DFT-HSE06 gives chalcopyrite CuInS₂ a calculated band gap of 1.23 eV. Experimentally, CuInS2 (I-42d) has a band gap of 1.5 eV (chalcopyrite, 298 K). DFT-HSE06 predicts that Sr₃AlPO₃ (P6₃/mmc) has a calculated band gap of 1.63 eV. DFT-HSE06 gives Ba₂HgO₂Br₂ (C2/m) (uniaxial ε_[001] = +2.4%, ε⊥ = 0) a calculated band gap of 4.89 eV. DFT-r2SCAN predicts that FePt (P4/mmm) (on the lattice of TaPt) has a calculated band gap of 0.00 eV. DFT-HSE06 gives WTe₂ (R3m) ((0001)-plane biaxial strain: +3%, cell clamped out of plane) a calculated band gap of 0.88 eV. When WTe2 (1T' monolayer, Pmn21) is measured, the band gap is 0.06 eV (monolayer, film, doped, ARPES). DFT-r2SCAN predicts that KNaIn₂I₂Br₂ (P2/m) has a calculated band gap of 2.76 eV. HISS predicts that Cs₄Au₂HCl (P2/m) has a calculated band gap of 3.04 eV. HISS gives SbAlO₂S (P4mm) a calculated band gap of 2.38 eV. DFT-HSE06 gives Co2N (Pnnm) (+2.4% biaxial strain in the (001) plane) a calculated band gap of 0.00 eV. HLE17 predicts that Ba3CuN2O (P4/mmm) (remark: doubtful: a missing or small moment may come from starting with too little spin, or none) has a calculated band gap of 0.00 eV. DSH gives Y₂Hf₂O₇ (C2/m) a calculated band gap of 7.44 eV. LC-ωPBE gives HfZr2PtS8 (C2/m) a calculated band gap of 5.63 eV. DFT-HSE06 predicts that GaGeSi₆ (R3) has a calculated band gap of 0.00 eV. r2SCAN+rVV10 gives SrPb₂O₂Cl₂ (C2/m) a calculated band gap of 2.76 eV. DFT-r2SCAN gives HfGeN₂O (I4mm) a calculated band gap of 0.46 eV. rVV10 gives Ca₂CuZn₃ (R-3m) a calculated band gap of 0.00 eV. DFT-HSE06 gives GeS₂ (I-42d) ((001) biaxial strain, ε = -1.5%) a calculated band gap of 3.75 eV. Experimentally, unstrained GeS2 (phase not stated) has a band gap of 3.4 eV. DD-r2SCANH gives LiCuGa₂Se₃S (Cm) a calculated band gap of 1.95 eV. optPBE-vdW predicts that MgCdSTe (P3m1) has a calculated band gap of 0.65 eV. HSEsol gives Ti₃Fe₂Zn (P4/mmm) a calculated band gap of 0.00 eV. r2SCAN+rVV10 predicts that WHf₂S₂Se₄ (C2) has a calculated band gap of 0.00 eV. optB86b-vdW gives SrCo₂Ge₂ (Fmmm) a calculated band gap of 0.00 eV. GW (G₀W₀@r2SCAN) gives LiAlTe₂ (I4/mcm) a calculated band gap of 2.19 eV. DFT-HSE06 predicts that InSnSb₂ (Cmmm) (keeping the AuSnSb₂ lattice) has a calculated band gap of 0.00 eV.